Calculated properties

Task: estimate the r2SCAN result for interstitial argon (Ar_i) in WRh5 (Cmmm).
Answer: relaxation volume Ω_rel of an interstitial argon atom 29.4 Å³ and change in total magnetic moment of the cell on adding one Ar atom 0.00 μ_B

Task: estimate the r2SCAN result for interstitial He in Ba4AlSi3 (Pmm2).
Answer: binding energy (BE) of one additional He atom -0.39 eV, relaxation volume Ω_rel of an interstitial helium atom 7.1 Å³ and change in total magnetic moment of the cell on adding one He atom -2.02 μ_B

Task: estimate the r2SCAN+rVV10 result for the MgTaO4(010) surface (P-1).
Answer: CBM depth below vacuum (semi-local functional) 2.64 eV and E_vac − E_VBM (semilocal DFT) 6.07 eV

Task: estimate the r2SCAN+rVV10 result for MgHf3N4 (I4/mmm).
Answer: density 11.41 g cm⁻³, signed distance to the hull of all other phases (positive above) 15 meV per atom, atomization energy per atom 7.02 eV/atom and electronic density of states at the Fermi level N(E_F) 0.19 per eV per atom

Q: What does r2SCAN+U give for lanthanum ferrite perovskite (Pnma)?
A: The mean atomic volume is 12.2 Å^3/atom.
Experiment gives it a volume of 12.14 Å³/atom (275 K, diffraction).

Task: estimate the HSE06 result for a neutral vacant tellurium site (VTe) in CuMgInTe3 (I-42d).
Answer: change in net magnetic moment per vacancy 0.00 μ_B

Q: What does r2SCAN give for Zr8CO3 (C2/m)?
A: The computed electronic band gap is 0.00 eV.

Task: estimate the r2SCAN+rVV10 result for Tb6HgSe4 (Cmcm) (remark: 4f moments left out).
Answer: net magnetic moment μ 0.00 Bohr magnetons per atom

Q: What does r2SCAN+rVV10 give for stannite CuZn2InS4 (I-42m)?
A: The mean atomic volume is 20.1 Å^3/atom.

Task: estimate the r2SCAN result for Nd3SbO7 (Cmcm).
Answer: G 79 GPa and modulus of elasticity in tension 200 GPa

Task: estimate the PBEsol result for Co3Al2B2 (Cmmm).
Answer: ΔH_f -0.45 eV/atom

Task: estimate the RPBE result for the Ca2CdAs2(130) surface (Cmc2_1).
Answer: non-dissociative CO2 adsorption energy with the RPBE functional -0.85 eV

Q: What does r2SCAN give for a dilute Si impurity in TaNb2C3 (C2/m)?
A: The E_sol(Si_C) is 3.52 eV, the enthalpy of solution of Si substituting for C at the solubility limit is 4.12 eV and the volume change per Si atom substituting for C is 10.9 Å³.

Task: estimate the RPBE result for the ε1-copper germanide(001) surface (Pmmn) (slab: large).
Answer: RPBE adsorption energy of F -0.084 eV

Task: estimate the r2SCAN+rVV10 result for a neutral Te vacancy in Bi4MgTe7 (P-3m1).
Answer: change in net magnetic moment per vacancy 0.00 μ_B

Q: What does r2SCAN give for ordered Hf0.2Ti0.8B (I4/m)?
A: The mean atomic volume is 12.1 Å^3/atom.